1. MgCdO₂ (magnesium cadmium oxide) in R3̄m: DSH calculated smallest direct gap 4.166 eV
2. NaGaAs in C2/m, at 3 GPa: HSE12 calculated smallest direct gap 1.440 eV
3. Ba₄Zr₃PbO₁₂ (barium zirconium lead oxide) in Im3̄m: HSE06 calculated smallest direct gap 4.043 eV
4. Cu₄TiTe₄ (copper titanium telluride) in I4̄2m: HISS+SOC calculated smallest direct gap 1.880 eV
5. Ga4Al3NP6 in R3m: r²SCAN calculated smallest direct gap 0.850 eV
6. RbCu2VS4 in Ama2: HSE06 calculated smallest direct gap 2.271 eV [observed: band gap = 1.45 eV (optical measurement)]
7. MgSb₄O₈ in P1̄: HSE06 calculated smallest direct gap 3.023 eV
8. LiLuNiSn intermetallic in F4̄3m, -1% biaxial strain in the (001) plane: r²SCAN calculated smallest direct gap 1.021 eV